DFT results

[WC] Zr2AlN MAX phase: D(E) averaged from about 0.4 eV below to about 0.4 eV above EF = 0.378 states/eV per atom
[GGA-PBE] ScVB4 (Pmmm), neutral B vacancy (site 1 of 2), 24-atom cell: D(E) averaged from about 0.4 eV below to about 0.4 eV above EF = 0.297 states/eV per atom
[GGA-PBEsol] Pt2Ge (#157): D(E) averaged from about 0.4 eV below to about 0.4 eV above EF = 0.222 states/eV per atom
[GGA-PBEsol] Pt9AuHg2P2 (Cm), far pair: D(E) averaged from about 0.4 eV below to about 0.4 eV above EF = 0.356 states/eV per atom, pair interaction energy E_int (negative values indicate attraction) = 0.431 eV
[r²SCAN] PtPdSi2 (P21/m), neutral Pd-on-Si antisite (site 2 of 2), under -3% of biaxial strain in the (010) plane (on the ordered crystal's own axes), 32-atom cell: D(E) averaged from about 0.4 eV below to about 0.4 eV above EF = 0.245 states/eV per atom
[GGA-PBE] Ba2Ca2Li3MgZn4 (#6): D(E) averaged from about 0.4 eV below to about 0.4 eV above EF = 0.671 states/eV per atom, mixing enthalpy with respect to Amm2 BaCaMg2Zn2 and Amm2 BaCaLi2Zn2 = -2.277 meV/atom
[GGA-PBEsol] Na2HgSn (#216), substitutional Ag on the Hg site (Ag_Hg), 1 in 8: D(E) averaged from about 0.4 eV below to about 0.4 eV above EF = 0.171 states/eV per atom
[LDA] 1T-PtSe2 (P-3m1), P substituting for Se, under +1.6% of biaxial strain in the (0001) plane, 1 in 18: D(E) averaged from about 0.4 eV below to about 0.4 eV above EF = 0.256 states/eV per atom
[GGA-PBEsol] TaMoTe2Se2, 2D slab (remark: doubtful): D(E) averaged from about 0.4 eV below to about 0.4 eV above EF = 0.546 states/eV per atom
[r²SCAN+rVV10] Hf4CN3 (#65), substitutional Zr on the Hf site (Zr_Hf) (next to 2 C and 4 N), 6.25% Zr: D(E) averaged from about 0.4 eV below to about 0.4 eV above EF = 0.254 states/eV per atom
[LDA] orthorhombic NiGe (Pnma): D(E) averaged from about 0.4 eV below to about 0.4 eV above EF = 0.309 states/eV per atom
[GGA-PBEsol] Sr3CrN3 (#176): D(E) averaged from about 0.4 eV below to about 0.4 eV above EF = 0.329 states/eV per atom
[optB86b-vdW] FeCoPtNi (#123): D(E) averaged from about 0.4 eV below to about 0.4 eV above EF = 0.868 states/eV per atom, degree of spin polarisation around EF = -41.12 %, maximum local spin moment = 2.836 μ_B
[GGA-PBEsol] Ag3Au2InSn2 (#6), substitutional Pd on the Ag site (Pd_Ag) (12-fold site), 8.33% Pd (remark: doubtful): D(E) averaged from about 0.4 eV below to about 0.4 eV above EF = 0.322 states/eV per atom
[GGA-PBEsol] Nb2MoN3 (#187), neutral missing N atom (v_N) (next to 3 Mo and 3 Nb), 24-atom cell (remark: doubtful): D(E) averaged from about 0.4 eV below to about 0.4 eV above EF = 0.327 states/eV per atom
[LDA] Co3Al2GeO8 (#44), neutral missing Co atom (v_Co) (4-fold site), 28-atom cell: D(E) averaged from about 0.4 eV below to about 0.4 eV above EF = 0.395 states/eV per atom, degree of spin polarisation around EF = 4.85 %, total spin magnetic moment of the cell = 0.794 μ_B, maximum local spin moment = 2.232 μ_B
[RPBE] Fe3CoB4 (Amm2), neutral C interstitial, 24-atom cell: D(E) averaged from about 0.4 eV below to about 0.4 eV above EF = 0.615 states/eV per atom, degree of spin polarisation around EF = -20.48 %, total spin magnetic moment of the cell = 4.808 μ_B, maximum local spin moment = 0.790 μ_B
[GGA-PBEsol] Te (tellurium) (#123): D(E) averaged from about 0.4 eV below to about 0.4 eV above EF = 0.577 states/eV per atom
[r²SCAN] Mg2Sc (#194), neutral Ar interstitial (Ar_i), 24-atom cell: D(E) averaged from about 0.4 eV below to about 0.4 eV above EF = 0.861 states/eV per atom
[LDA] Ga (elemental gallium) (#64), under +2.4% of biaxial strain in the (100) plane (remark: doubtful: it relaxed to a cell whose proportions differ from the given one's by over 8%): D(E) averaged from about 0.4 eV below to about 0.4 eV above EF = 0.296 states/eV per atom
[r²SCAN+rVV10] Mo3SnTe8 (#6): D(E) averaged from about 0.4 eV below to about 0.4 eV above EF = 0.445 states/eV per atom
[r²SCAN] HfCoNiSi2 (#119), neutral Si antisite on the Co site (Si_Co), 25-atom cell: D(E) averaged from about 0.4 eV below to about 0.4 eV above EF = 0.376 states/eV per atom, degree of spin polarisation around EF = -13.36 %, maximum local spin moment = 0.809 μ_B
[r²SCAN] TiTa3C3 (#160): D(E) averaged from about 0.4 eV below to about 0.4 eV above EF = 0.387 states/eV per atom
[r²SCAN] Ti6InAlC2 (#123), substitutional Zn on the Al site (Zn_Al), 1 in 4: D(E) averaged from about 0.4 eV below to about 0.4 eV above EF = 0.629 states/eV per atom
[LDA] β-Mn-type Mo3Al2C, neutral missing Mo atom (v_Mo), 24-atom cell: D(E) averaged from about 0.4 eV below to about 0.4 eV above EF = 0.552 states/eV per atom
[r²SCAN] Co2B (dicobalt boride) (#140): D(E) averaged from about 0.4 eV below to about 0.4 eV above EF = 0.692 states/eV per atom, degree of spin polarisation around EF = -61.17 %, maximum local spin moment = 1.378 μ_B [measured: ordered moment 0.81 μB (single crystal, for Co, magnetometry)]
[GGA-PBEsol] LiCu3In2 (P-3m1), Ag substituting for Cu (site 1 of 4), 16.7% Ag: D(E) averaged from about 0.4 eV below to about 0.4 eV above EF = 0.382 states/eV per atom
[r²SCAN] RhAl2 (Fm-3m), Si substituting for Al, 1 in 16: D(E) averaged from about 0.4 eV below to about 0.4 eV above EF = 0.400 states/eV per atom
[r²SCAN] W2Ti2C3Si (P-3m1), Nb substituting for W (3-fold site), 25% Nb: D(E) averaged from about 0.4 eV below to about 0.4 eV above EF = 0.365 states/eV per atom
[GGA-PBEsol] TaMoN2 (#156), neutral Mo antisite on the Ta site (Mo_Ta) (site 2 of 2), 32-atom cell: D(E) averaged from about 0.4 eV below to about 0.4 eV above EF = 0.321 states/eV per atom
[GGA-PBEsol] HfPtSe3Te (P3m1), P substituting for Se (site 2 of 3), under -1% of biaxial strain in the (0001) plane, 16.7% P: D(E) averaged from about 0.4 eV below to about 0.4 eV above EF = 0.303 states/eV per atom
[GGA-PBEsol] HfPtSi2 (Pmn21): D(E) averaged from about 0.4 eV below to about 0.4 eV above EF = 0.336 states/eV per atom